PET-OMat-S (machine-learned potential) run on SnZnAs₂ (P4̄m2) finished: mean lattice thermal conductivity at 300 K = 15.76 W/(m K), lattice thermal conductivity across the c axis at 300 K = 16.78 W/(m K), lattice thermal conductivity along the c axis at 300 K = 13.72 W/(m K), mean lattice thermal conductivity at 300 K with a single isotope of each element = 16.21 W/(m K) [measured: SnZnAs2 (chalcopyrite, I-42d): thermal conductivity 15 W/(m K) (300 K)]
PET-OMat-S (machine-learned potential) run on zinc-blende GaN, uniaxial [111] strain of +1.5% finished: mean lattice thermal conductivity at 300 K = 174.6 W/(m K), lattice thermal conductivity across the c axis at 300 K = 177.2 W/(m K), lattice thermal conductivity along the c axis at 300 K = 169.4 W/(m K), mean lattice thermal conductivity at 300 K with a single isotope of each element = 247.3 W/(m K) [measured: GaN (P63mc): thermal conductivity 2 W/(cm K), or 200 W/(m K) (single crystal, 1e+18 carriers per cm³, in the basal plane, 298 K, n-type, laser flash); unstrained GaN (P63mc): thermal conductivity 210 W/(m K) (300 K), thermal conductivity 200 W/(m K) (along c)]
PET-MAD-S 1.6 (machine-learned potential) run on β-cristobalite SiO₂ (I4̄2d) finished: mean lattice thermal conductivity at 300 K = 14.58 W/(m K), lattice thermal conductivity across the c axis at 300 K = 15.57 W/(m K), lattice thermal conductivity along the c axis at 300 K = 12.59 W/(m K), mean lattice thermal conductivity at 300 K with a single isotope of each element = 14.60 W/(m K) [measured: SiO2 (amorphous, vitreous silica): thermal conductivity 1.4 W/(m K) (298 K); SiO2 (low quartz, P3121): thermal conductivity 10.4 W/(m K) (single crystal, along c, 298 K); SiO2 (α-quartz, P3121): thermal conductivity 0.0621 W/(cm K) (single crystal, in the basal plane, 300 K)]
PBEsol run on ordered GaSb₀.₈₇₅P₀.₁₂₅ (F4̄3m) finished: mean lattice thermal conductivity at 300 K = 17.13 W/(m K), mean lattice thermal conductivity at 300 K with a single isotope of each element = 17.44 W/(m K)
PET-OMAD-S (machine-learned potential) run on Mg2ZnN2 (I4/mmm), +2% uniaxial strain along [100] finished: mean lattice thermal conductivity at 300 K = 11.54 W/(m K), lattice thermal conductivity across the c axis at 300 K = 10.75 W/(m K), lattice thermal conductivity along the c axis at 300 K = 13.13 W/(m K), mean lattice thermal conductivity at 300 K with a single isotope of each element = 12.20 W/(m K)
PBEsol run on wurtzite BeSe finished: mean lattice thermal conductivity at 300 K = 88.35 W/(m K), lattice thermal conductivity across the c axis at 300 K = 89.55 W/(m K), lattice thermal conductivity along the c axis at 300 K = 85.94 W/(m K), mean lattice thermal conductivity at 300 K with a single isotope of each element = 205.9 W/(m K)
r2SCAN run on ordered Mg₀.₅Zn₀.₅O (P6₃mc), at 9 GPa finished: mean lattice thermal conductivity at 300 K = 38.50 W/(m K), lattice thermal conductivity across the c axis at 300 K = 45.20 W/(m K), lattice thermal conductivity along the c axis at 300 K = 25.09 W/(m K), mean lattice thermal conductivity at 300 K with a single isotope of each element = 42.41 W/(m K)
PET-MAD-S 1.6 (machine-learned potential) run on BeZnSe2 (P-4m2) finished: mean lattice thermal conductivity at 300 K = 24.88 W/(m K), lattice thermal conductivity across the c axis at 300 K = 27.38 W/(m K), lattice thermal conductivity along the c axis at 300 K = 19.88 W/(m K), mean lattice thermal conductivity at 300 K with a single isotope of each element = 27.77 W/(m K)
r2SCAN run on spinel Zr₃N₄ (remark: doubtful) finished: mean lattice thermal conductivity at 300 K = 9.508 W/(m K), mean lattice thermal conductivity at 300 K with a single isotope of each element = 9.605 W/(m K)
r2SCAN run on chalcopyrite GaLiSe₂ (remark: doubtful: two programs disagree under PBEsol) finished: mean lattice thermal conductivity at 300 K = 10.33 W/(m K), lattice thermal conductivity across the c axis at 300 K = 8.921 W/(m K), lattice thermal conductivity along the c axis at 300 K = 13.14 W/(m K), mean lattice thermal conductivity at 300 K with a single isotope of each element = 10.73 W/(m K)
PET-OMAD-S+D3(BJ) (machine-learned potential) run on Ga5BSb6 (Pmm2) finished: mean lattice thermal conductivity at 300 K = 14.57 W/(m K), mean lattice thermal conductivity at 300 K with a single isotope of each element = 14.82 W/(m K)
PBEsol run on MgNaSb (P4/nmm) finished: mean lattice thermal conductivity at 300 K = 2.344 W/(m K), lattice thermal conductivity across the c axis at 300 K = 2.727 W/(m K), lattice thermal conductivity along the c axis at 300 K = 1.578 W/(m K), mean lattice thermal conductivity at 300 K with a single isotope of each element = 2.409 W/(m K)
PET-OMat-S (machine-learned potential) run on GaIn₂P₂Sb (I4̄m2), at 0.5 GPa finished: mean lattice thermal conductivity at 300 K = 8.643 W/(m K), lattice thermal conductivity across the c axis at 300 K = 10.29 W/(m K), mean lattice thermal conductivity at 300 K with a single isotope of each element = 8.718 W/(m K)
PET-MAD-S 1.6 (machine-learned potential) run on ordered Mg₀.₅Zn₀.₅S (Pmc2₁) finished: mean lattice thermal conductivity at 300 K = 15.50 W/(m K), mean lattice thermal conductivity at 300 K with a single isotope of each element = 16.23 W/(m K)
PET-MAD-S 1.6 (machine-learned potential) run on AlGeO₃ (P3̄1m), at 10 GPa finished: mean lattice thermal conductivity at 300 K = 41.84 W/(m K), lattice thermal conductivity across the c axis at 300 K = 51.26 W/(m K), lattice thermal conductivity along the c axis at 300 K = 23.01 W/(m K), mean lattice thermal conductivity at 300 K with a single isotope of each element = 43.45 W/(m K)
r2SCAN run on Be₃MgSe₄ (P6₃mc) finished: mean lattice thermal conductivity at 300 K = 21.89 W/(m K), lattice thermal conductivity across the c axis at 300 K = 20.36 W/(m K), lattice thermal conductivity along the c axis at 300 K = 24.95 W/(m K), mean lattice thermal conductivity at 300 K with a single isotope of each element = 24.24 W/(m K)
r2SCAN run on GeSi3 (P3m1), at 4 GPa (remark: doubtful: two programs disagree under PBEsol) finished: mean lattice thermal conductivity at 300 K = 84.60 W/(m K), lattice thermal conductivity along the c axis at 300 K = 63.40 W/(m K), mean lattice thermal conductivity at 300 K with a single isotope of each element = 96.62 W/(m K) [measured: Si0.75Ge0.25 (alloy, amorphous): thermal conductivity 0.76 W/(m K) (298 K, cross-plane, sputtered film), thermal conductivity 0.76 W/(m K) (298 K, sputtered film, out-of-plane)]
PBEsol run on ordered In₀.₅Ga₀.₅N (P4̄m2) finished: mean lattice thermal conductivity at 300 K = 91.65 W/(m K), lattice thermal conductivity across the c axis at 300 K = 100.3 W/(m K), mean lattice thermal conductivity at 300 K with a single isotope of each element = 98.22 W/(m K)
PET-OMat-S (machine-learned potential) run on ScNaO₂ (P6₃/mmc) finished: mean lattice thermal conductivity at 300 K = 9.620 W/(m K), lattice thermal conductivity across the c axis at 300 K = 11.65 W/(m K), lattice thermal conductivity along the c axis at 300 K = 5.564 W/(m K), mean lattice thermal conductivity at 300 K with a single isotope of each element = 9.623 W/(m K)
r2SCAN run on NiYSb (F4̄3m) finished: mean lattice thermal conductivity at 300 K = 8.966 W/(m K), mean lattice thermal conductivity at 300 K with a single isotope of each element = 9.200 W/(m K) [measured: thermal conductivity 2.3 W/(m K) (300 K, lattice part)]
r2SCAN run on SrCsAs (P4/nmm) (remark: doubtful: two programs disagree under PBEsol) finished: mean lattice thermal conductivity at 300 K = 1.148 W/(m K), lattice thermal conductivity across the c axis at 300 K = 1.411 W/(m K), lattice thermal conductivity along the c axis at 300 K = 0.623 W/(m K), mean lattice thermal conductivity at 300 K with a single isotope of each element = 1.150 W/(m K)
PET-OMAD-S (machine-learned potential) run on BiCuSeO (P4/nmm), at 6 GPa finished: mean lattice thermal conductivity at 300 K = 2.823 W/(m K), lattice thermal conductivity across the c axis at 300 K = 3.466 W/(m K), lattice thermal conductivity along the c axis at 300 K = 1.539 W/(m K), mean lattice thermal conductivity at 300 K with a single isotope of each element = 2.829 W/(m K) [measured: BiCuSeO (P4/nmm): thermal conductivity 0.52 W/(m K) (298 K, lattice part, undoped); BiCuSeO (P4/nmm) at ambient pressure: thermal conductivity 0.89 W/(m K) (polycrystal, 90% dense, 300 K, laser flash)]
r2SCAN run on InSb-I finished: mean lattice thermal conductivity at 300 K = 16.02 W/(m K), mean lattice thermal conductivity at 300 K with a single isotope of each element = 16.13 W/(m K) [measured: thermal conductivity 18 W/(m K) (zincblende, 298 K)]
r2SCAN run on ZnMg₆O₇ (R3̄m), at 4 GPa finished: mean lattice thermal conductivity at 300 K = 21.47 W/(m K), lattice thermal conductivity across the c axis at 300 K = 25.64 W/(m K), lattice thermal conductivity along the c axis at 300 K = 13.12 W/(m K), mean lattice thermal conductivity at 300 K with a single isotope of each element = 23.12 W/(m K)